Simulation summary

Task: estimate the GGA-PBEsol result for tellurium (Te) (C2/m) (pressurized to 4 GPa).
Answer: cell volume per atom 27.3 Å³/atom
Experiment gives Te (P3121) at ambient pressure a volume of 33.99 Å³/atom (diffraction).

Task: estimate the GFN1-xTB (tight binding) result for Al3PAs2 (I-4m2) (uniaxial [100] strain of -0.75%).
Answer: cell volume per atom 21.5 Å³/atom

Q: What does LDA give for sulphur (S) (P3_221) (pressurized to 1.5 GPa)?
A: The cell volume per atom is 19.3 Å³/atom.
In experiments on S (Fddd) at ambient pressure, the volume is 25.52 Å³/atom (diffraction).

Task: estimate the PET-OMat-S (machine-learned potential) result for InVO3 (R3c) (-2.4% uniaxial strain along [0001]).
Answer: cell volume per atom 11.7 Å³/atom

Q: What does GGA-PBE give for ordered GaP0.75Sb0.25 (R3m)?
A: The cell volume per atom is 23.4 Å³/atom.

Q: What does PET-OMat-S (machine-learned potential) give for AuGa2 (P4/mmm)?
A: The cell volume per atom is 19.2 Å³/atom.
In the lab, AuGa2 (Fm-3m) shows a volume of 18.57 Å³/atom (diffraction).

Q: What does r²SCAN give for ZrGe2SiO8 (Pmmm)?
A: The cell volume per atom is 9.9 Å³/atom.

Q: What does PET-MAD-S 1.6+D3(BJ) (machine-learned potential) give for zinc-blende boron phosphide (F-43m)?
A: The cell volume per atom is 11.6 Å³/atom.
In experiments on it, the volume is 11.77 Å³/atom (diffraction).

Q: What does PET-OMAD-S (machine-learned potential) give for Ta2Nb2CN3 (I4/mmm) (-1.5% biaxial strain in the (001) plane)?
A: The cell volume per atom is 10.4 Å³/atom.

Q: What does MACE-MPA-0 (machine-learned potential) give for WVSn2S8 (C2/m)?
A: The cell volume per atom is 22.0 Å³/atom.

Task: estimate the CHGNet 0.3.0 (machine-learned potential) result for ordered Hg0.5Zn0.5Se0.25S0.25Te0.5 (P3m1) (uniaxial [0001] strain of -1.5%).
Answer: cell volume per atom 29.1 Å³/atom

Task: estimate the PET-OMat-S (machine-learned potential) result for SnSi2O6 (C2) (pressurized to 1.5 GPa).
Answer: cell volume per atom 14.2 Å³/atom